Computed values

Task: estimate the DFT-PBE result for a neutral H interstitial in YTiGe (space group P4/nmm) (24-atom cell, from the pure elements) (remark: doubtful: it includes the strain energy of another functional's geometry).
Answer: formation energy -0.7 eV

Task: estimate the rev-vdW-DF2 result for GeBi2Se2Te2 (space group R3m).
Answer: lattice parameter along the a axis 4.230 Å, c 40.18 Å, ρ 7.231 g cm⁻³, average nearest-neighbor distance 2.937 Å and mean layer spacing 13.39 Å

Task: estimate the DFT-PBEsol result for a Cu-for-Co substitution in RhCo (space group R-3m) (1 in 16).
Answer: lattice parameter along the a axis 2.606 Å, c 12.50 Å, average distance from the impurity site to the 12 nearest atoms 2.608 Å and volume change per atom 0.250 %

Task: estimate the LAK result for the (110) surface of Si2CGe (space group I-42d) (3.5 Å film) (remark: doubtful: it includes the strain energy of another functional's geometry).
Answer: E_surf 0.9 J/m2

Q: What does DFT-r2SCAN give for a C-for-N substitution in TaMoN2 (space group P-3m1) (5.56% C)?
A: The DOS near E_F (about ±0.4 eV) is 0.360 states/eV per atom.

Task: estimate the DFT-r2SCAN result for a neutral Ge vacancy (site 10 of 15) in Ge15Si (space group P3m1) (48-atom cell) (remark: doubtful).
Answer: total spin magnetic moment of the cell 0.367 μB and maximum local spin moment 0.041 μB

Task: estimate the DFT-PBE result for the (10-10) surface of WC (space group P63/mmc) (7.6 Å film).
Answer: average nearest-neighbor distance 2.152 Å, height difference between the highest and lowest nuclei in the film 6.290 Å and shortest nearest-neighbor distance 2.111 Å

Task: estimate the DFT-r2SCAN result for a neutral H interstitial in Fe2B (space group I4/mcm) (24-atom cell, B-rich) (remark: doubtful: it includes the strain energy of another functional's geometry).
Answer: formation energy 1.0 eV

Q: What does DFT-PBE give for the (100) surface of Ru2PAs (space group Pmn21) (4.8 Å film)?
A: The DOS near E_F (about ±0.2 eV) is 1.010 states/eV per atom.

Task: estimate the DFT (LDA) result for a Ga-for-Mg substitution (site 1 of 2) in ordered MgSn0.5Si0.5N2 (space group I-4) (1 in 8) (remark: doubtful: it includes the strain energy of another functional's geometry).
Answer: substitution energy E_sub 2.2 eV

Task: estimate the PBE+rVV10L result for CsCl-type FeAl(110) surface (6.1 Å film).
Answer: calculated electronic band gap 0.0 eV
In the lab, bulk FeAl (Pm-3m) shows a band gap of 0 eV (metallic, no gap).

Q: What does DFT-r2SCAN give for the (001) surface of NiSbS (space group P213) (5.9 Å film)?
A: The DOS near E_F (about ±0.2 eV) is 0.587 states/eV per atom.

Q: What does MACE-MPA-0 (machine-learned potential) give for TaNbO5 (space group Pmn2_1)?
A: The average volume per atom is 14 A^3/atom.

Q: What does PET-OMat-S (machine-learned potential) give for ordered Sn0.25Si0.25Ge0.5 (space group P31m)?
A: The average volume per atom is 26 A^3/atom.

Q: What does DFT-PBE give for ordered PtGe0.5Si0.5(010) surface (space group Pmc2_1) (6.1 Å film)?
A: The average nearest-neighbor distance is 2.384 Å, the height difference between the highest and lowest nuclei in the film is 4.535 Å and the shortest nearest-neighbor distance is 2.330 Å.

Task: estimate the DFT-r2SCAN result for a P-for-Se substitution (next to 4 Hg) in HgZn2S2Se (space group P3m1) (1 in 6) (remark: doubtful: it includes the strain energy of another functional's geometry).
Answer: substitution energy E_sub 0.8 eV

Q: What does DFT-PBEsol give for a neutral Rh vacancy in Al2Rh (space group P4/mmm) (24-atom cell, Al-rich)?
A: The formation energy is 0.9 eV.

Q: What does DFT-PBE give for SiSe2 (space group I-42d)?
A: The C44 is 22.15 GPa, the Poisson's ratio (Hill) is 0.204, the polycrystalline longitudinal sound velocity is 3.205 km s⁻¹, the shear sound speed (polycrystalline) is 1.954 km s⁻¹ and the Θ_D (elastic) is 213.1 K.

Q: What does DFT-PBEsol give for a vanadium-for-Ti substitution (site 1 of 3) in Ti3HfCN3 (space group R3m) (under +4.5% of biaxial strain in the (0001) plane, 1 in 12)?
A: The lattice parameter along the a axis is 3.188 Å, the c is 28.84 Å, the average distance from the impurity site to the 6 nearest atoms is 2.177 Å and the volume change per atom is -0.275 %.

Q: What does r2SCAN+rVV10 give for a sheet of CaCdI4 (space group P2/m) (2 layers)?
A: The ionization potential (IP) is 6.8 eV.

Q: What does DFT-PBEsol give for the (110) surface of sphalerite (ZnS) (9.5 Å film)?
A: The electron affinity is 3.6 eV.
Measurements on it find an electron affinity of 3.8 eV ((110) face, photoemission ionisation energy minus band gap).

Task: estimate the MACE-MPA-0 (machine-learned potential) result for a neutral Co vacancy in CoCu (space group R-3m) (32-atom cell, Co-rich).
Answer: formation energy 1.3 eV

Task: estimate the DFT-HSE06 result for a neutral Na interstitial in Na6CdCl8 (space group Fm-3m) (30-atom cell) (remark: doubtful).
Answer: total spin magnetic moment of the cell 0.999 μB

Q: What does DFT-PBEsol give for a 2D sheet of ordered Mo0.5W0.5Se2?
A: The electron affinity is 3.7 eV.